DFT results

According to r2SCAN meta-GGA, Ba2Bi2S5 (space group C2/m) has a mean Ba–neighbor distance (7 nearest neighbors) of 3.252 angstrom. According to DFT-LDA, Br6CdInV (space group P312) (cell parameters taken from InMnVBr6) has a theoretical band-gap energy of 0.00 eV. According to PET-OMat-S (machine-learned potential), GeNaSb (space group R3m) has a Voigt–Reuss–Hill shear modulus of 15.67 GPa, an E_VRH of 39.39 GPa, an elastic stiffness coefficient c11 of 62.29 GPa, an elastic stiffness coefficient c12 of 15.63 GPa, an elastic stiffness coefficient c13 of 13.54 GPa and an elastic stiffness coefficient c33 of 39.38 GPa. According to PET-OMat-S (machine-learned potential), C2SiZr (space group P63mc) ((0001) plane strained biaxially by -2.25%) has an energy relative to the unstrained structure of 12.93 meV/atom and an avg. in-plane stress (+ = tension) of -7.167 GPa. According to HSE06 hybrid DFT, MgZn2Te3 (space group C2221) has a theoretical band-gap energy of 2.47 eV. According to HISS, AsCu3Se4 (space group I-42m) ([001] axis strained uniaxially by +0.8%) (remark: doubtful) has a theoretical band-gap energy of 0.97 eV. In the lab, unstrained AsCu3Se4 (I-42m) shows a band gap of 0.88 eV (298 K). At the PET-MAD-S 1.6 (machine-learned potential) level, ordered Ge0.375Si0.625C (space group P3m1) shows a ΔH_f of -0.07 eV/atom. According to SevenNet-l3i5 (machine-learned potential), Li6OTe2 (space group P-3m1) has a lowest ω_opt(Γ) (< 0 if imaginary) of 75.16 cm^-1. According to HSE06+D3, GeH3Cl (space group Cmc21) (at 3 GPa) has a lattice parameter a of 6.586 angstrom, a unit-cell parameter b of 5.191 angstrom, a cell length c of 7.851 angstrom, a mass density of 2.749 g/cc, an average distance from each atom to its closest neighbor of 1.647 angstrom and a minimum first-shell distance around H of 1.506 angstrom. According to DFT (PBEsol), AlB2Mn2 MAB phase (space group Cmmm) ([100] axis strained uniaxially by +1%) has a volume of 8.9 Å³ per atom. In experiments on unstrained AlB2Mn2 (Cmmm), the volume is 9.35 Å³/atom (diffraction). At the HISS+SOC level, Ga4AlP4As (space group I-4m2) shows a theoretical band-gap energy of 2.30 eV. According to PET-MAD-S 1.6 (machine-learned potential), ScPt2Zn2Ga2 (space group R-3m) has an elastic stiffness coefficient c44 of 23.13 GPa, a VRH Poisson's ratio of 0.349, a v_L (polycrystal) of 3.991 km s⁻¹, a transverse wave speed c_T in a polycrystalline solid of 1.920 km s⁻¹ and a Debye temperature from elastic wave velocities of 253.5 K. At the HSE06 hybrid DFT level, BPt2 (space group P4/mmm) shows a bulk modulus of 280 GPa. At the HISS level, Pd5PtAg2 (space group P2/m) (remark: without LO-TO splitting) shows a highest-frequency Γ mode without LO–TO splitting of 216 cm^-1. According to r2SCAN meta-GGA, C3Ca2N6Zn (space group C2/m) (P = 16 GPa) has a volume of 11.0 Å³ per atom. At the Stillinger-Weber (force field) level, CdHg2S6Zn3 (space group P3m1) shows a Voigt–Reuss–Hill shear modulus of 31.38 GPa, an E_VRH of 83.65 GPa, an elastic stiffness coefficient c11 of 133.2 GPa, an elastic stiffness coefficient c12 of 60.91 GPa, an elastic stiffness coefficient c13 of 58.12 GPa and an elastic stiffness coefficient c33 of 129.7 GPa. According to MACE-MPA-0 (machine-learned potential), Be5Cu (space group F-43m) has a volume of 8.3 Å³ per atom. According to r²SCAN+D4, Cs2AlGaF8 (space group I4/mmm) has a harmonic mean of the directional hole effective masses of 2.237 m0 and a highest zone-center phonon frequency of the computed cell of 692.2 cm^-1. According to rVV10, Co3Y2Zn (space group R-3m) has a net spin moment of 0.41 μ_B/atom. At the DFT (PBEsol) level, BaSbY (space group P4/nmm) shows an elastic stiffness coefficient c33 of 39.52 GPa, an elastic stiffness coefficient c44 of 5.30 GPa, a polarization-averaged intraband plasma energy of 1.773 eV, a Drude ħω_p (ab-plane component) of 1.879 eV, a (ρλ)_avg over directions of 30.26 10⁻¹⁶ Ω m² and a ρ_0λ within the basal plane of 29.22 10⁻¹⁶ Ω m². At the SevenNet-l3i5 (machine-learned potential) level, Sb3SiV2 (space group P-4m2) shows an elastic stiffness coefficient c44 of 53.44 GPa, a VRH Poisson's ratio of 0.329, a v_L (polycrystal) of 4.944 km s⁻¹, a transverse wave speed c_T in a polycrystalline solid of 2.494 km s⁻¹ and a Debye temperature from elastic wave velocities of 313.9 K. According to WC, Ag2Pd2Sc (space group C2/m) has a volume of 16.4 Å³ per atom. According to vdW-DF-cx, ordered Sn0.5Ge0.5 (space group C2/m) has a DOS near E_F (about ±0.2 eV) of 0.042 states/eV per atom. According to r²SCAN+D3(BJ), As4Ca3In2 (space group C2/m) has a CBM effective mass of 0.31 m0. At the r2SCAN meta-GGA level, C2In2V3Zr (space group P3m1) shows a mass density of 7.124 g/cc, an average distance from each atom to its closest neighbor of 2.294 angstrom, a lattice parameter a of 3.104 angstrom, a cell length c of 13.91 angstrom and a Zr-site bond length averaged over the 3 nearest neighbours of 2.279 angstrom. According to PET-OMAD-S+D3(BJ) (machine-learned potential), BaAgSeF (space group P4/nmm) (+2% uniaxial strain along [100]) has a lowest ω_opt(Γ) (< 0 if imaginary) of 55.67 cm^-1. At the HSE06 hybrid DFT level, BaPbBO3Br (space group P3) shows a theoretical band-gap energy of 5.19 eV. At the vdW-DF-cx level, Ni3PdSi4 (space group Amm2) (remark: doubtful: it includes the strain energy of another functional's geometry) shows a ΔH_f of -0.48 eV/atom. At the r2SCAN meta-GGA level, CsScTe2 (space group R-3m) shows a CBM effective mass of 0.58 m0. According to vdW-DF, ScHf5 (space group P-62m) has a volume of 23.0 Å³ per atom. According to r2SCAN meta-GGA, AgInO4Zn2 (space group I-42m) (remark: without LO-TO splitting) has a highest-frequency Γ mode without LO–TO splitting of 576 cm^-1. At the r2SCAN meta-GGA level, AgCsS (space group P-6m2) shows a mass density of 5.107 g/cc, an average distance from each atom to its closest neighbor of 2.917 angstrom, a lattice parameter a of 4.404 angstrom, a cell length c of 5.282 angstrom and a Cs-site bond length averaged over the 12 nearest neighbours of 3.666 angstrom.